DFT results

At the HSE12s level, Nb$_4$AsP$_3$ (C2, no. 5) (biaxial ε$_∥$ = +1.5%, (001) plane) shows a calculated E$_g$ of 0.00 eV.
At the HSE12 level, Ba$_4$Te$_3$Se (Pm$\bar{3}$m, no. 221) (at the lattice parameters of Ba$_4$PoTe$_3$) shows a calculated E$_g$ of 2.76 eV.
At the HSE03 level, α-Ti (+1.5% equibiaxial strain in (10$\bar{1}$0), other strain components zero) shows a calculated E$_g$ of 0.00 eV. In experiments on unstrained Ti (P63/mmc), the band gap is 0 eV (a metal, no gap).
At the DD-r2SCANH level, Ca2Ga2Al2Se3S5 (P1) shows a calculated E$_g$ of 2.97 eV.
According to r2SCAN meta-GGA, RbLiHfF$_6$ (P312, no. 149) has a calculated E$_g$ of 8.21 eV.
At the GGA-PBEsol level, Cu$_2$GaBTe$_4$ (I$\bar{4}$, no. 82) (-1% [100] uniaxial strain) shows a calculated E$_g$ of 0.70 eV.
At the HISS level, Rb2NbSeBr3F2 (Fmm2) shows a calculated E$_g$ of 3.01 eV.
According to DD-PBE0, CaMg$_2$Sb$_2$ (P$\bar{3}$m1, no. 164) has a calculated E$_g$ of 1.23 eV.